First-principles data

At the hybrid DFT (HSE06) level, cubic SrTiO3 (Pm-3m) shows a theoretical widest band gap in the vicinity of the Fermi level of 3.297 eV and a theoretical E_LUMO − E_HOMO of 3.297 eV. As measured, SrTiO3 (Pm-3m) has a band gap of 3.25 eV (perovskite, ellipsometry).
According to PBEsol+D3(BJ), the (001) surface of CdGeO3 (C2/c) (7.9 Å film) has a theoretical direct gap E_g,dir of 1.055 eV.
According to r2SCAN+SOC, the (11-20) surface of CsYCdBr6 (P312) (14.3 Å film) (remark: doubtful: it includes the strain energy of another functional's geometry) has an E_surf of 0.17 J m-2.
According to hybrid DFT (HSE06), the (101) facet of Au5Ag4Ge (P4/mmm, No. 123) (8.6 Å thick film) has a WF of 4.43 eV.
According to DFT (LDA), a Bi_Pt^0 center in PtBiSb (P2_13, No. 198) (simulation box of 24 atoms) has an electronic DOS in a window of about ±0.4 eV centered on the Fermi energy of 0.388 states/eV per atom.
At the HSE06+D3(BJ) level, a Hg_Cd center in Cd2SnBr6 (C2/m, No. 12) (1/8 substitution) shows a substitution energy E_sub of 1.41 eV.
According to DFT (r2SCAN), the (010) facet of FeBi2SnO6 (P2_1/c, No. 14) (9.0 Å thick film) has a maximum spin magnetic moment on a single atom of 3.437 Bohr magnetons.
At the DFT (r2SCAN) level, Mg4Bi3 (I-43d, No. 220) shows a formation energy per atom of -0.21 eV/atom.
According to DFT (r2SCAN), Zr2MnRh (P4/mmm, No. 123) has a mean Fermi speed of 3.389 10⁵ m/s, a G_Hill of 70.73 GPa, an isotropic Young's modulus in the Voigt–Reuss–Hill (VRH) scheme of 186.4 GPa, an elastic tensor component C11 of 301.6 GPa, an elastic tensor component C12 of 103.6 GPa and an elastic tensor component C13 of 104.2 GPa.
At the PBEsol+D3(BJ) level, Cd3Zn2Se3TeS (Cm, No. 8) shows an electron effective mass of 0.07 m₀.
At the HSE12s level, the (101) facet of ZrPd5In4 (P4/mmm, No. 123) (13.0 Å thick film) (remark: doubtful: it includes the strain energy of another functional's geometry) shows an E_surf of 1.38 J m-2.
At the MACE-MPA-0 (machine-learned potential) level, Ta3W2Mo (P2/m) shows a formation energy per atom of -0.07 eV/atom.
At the hybrid DFT (HSE06) level, the (101) surface of VW4Si3 (I4/mcm) (6.4 Å film) shows a WF of 4.59 eV.
At the TASK level, a sheet of NbO2I (Pnma, No. 62) (2-layer-thick film) shows an ionization energy of 6.00 eV.
At the HSE06+D3(BJ) level, rhombohedral BiI3 (R-3, No. 148) shows a G_Hill of 8.57 GPa, an isotropic Young's modulus in the Voigt–Reuss–Hill (VRH) scheme of 21.61 GPa, an elastic tensor component C11 of 30.25 GPa, an elastic tensor component C12 of 9.62 GPa, an elastic tensor component C13 of 8.13 GPa and an elastic tensor component C33 of 24.13 GPa.
At the PET-OMat-S (machine-learned potential) level, a neutral Ti-on-Co antisite in Ti3Mo2Co (P4/mmm) (24-atom cell, from the pure elements) shows an energy of formation of 1.22 eV.